## ZnCr2O4 (I41/amd), +0.75% biaxial strain in the (001) plane
GGA-PBEsol results
cell parameter a: 5.939 Å
unit-cell parameter c: 8.077 Å
density ρ: 5.441 g/cm^3
mean NN distance: 1.967 Å
shortest Cr–neighbor distance in the first coordination shell: 1.982 Å
distance from Cr to its farthest first-shell neighbor: 1.985 Å
measured: unstrained ZnCr2O4 (Fd-3m): density = 5.367 g/cm³; unstrained ZnCr2O4 (I41/amd): a = 5.889, c = 8.317 Å (6.9 K, synchrotron X-ray powder diffraction)

## GeSi2N4 (R3m, #160)
GGA-PBE results
calculated band gap: 2.5 eV

## AlGa2InO6 (R3, #146)
MACE-MPA-0 (machine-learned potential) results
remark: without LO-TO splitting
highest phonon wavenumber at q = 0 (without LO–TO splitting): 647 1/cm

## Ti3ZrSi3Ge (Pm, #6), +0.75% (010) biaxial strain
r²SCAN results
density of states within about 0.2 eV of the Fermi energy: 0.279 states/eV per atom

## TiZrHfN3 (Imm2, #44), +1.5% biaxial strain in (001), no Poisson relaxation
GGA-PBEsol results
density of states within about 0.2 eV of the Fermi energy: 0.392 states/eV per atom
E_strain: 9.520 meV atom⁻¹
average in-plane stress (tensile positive): 9.303 GPa

## CoPt2Mn (P3m1, #156)
PET-OMat-S (machine-learned potential) results
remark: not the ground state; without LO-TO splitting
highest phonon wavenumber at q = 0 (without LO–TO splitting): 255 1/cm

## CrPbO4 (Cmmm), -1% biaxial strain in the (001) plane
GGA-PBEsol results
magnetic moment: 0.3 μB per atom

## GeBiGaTe4 (I-4m2, #119)
PET-MAD-S 1.6 (machine-learned potential) results
atomic volume: 30 Å³ per atom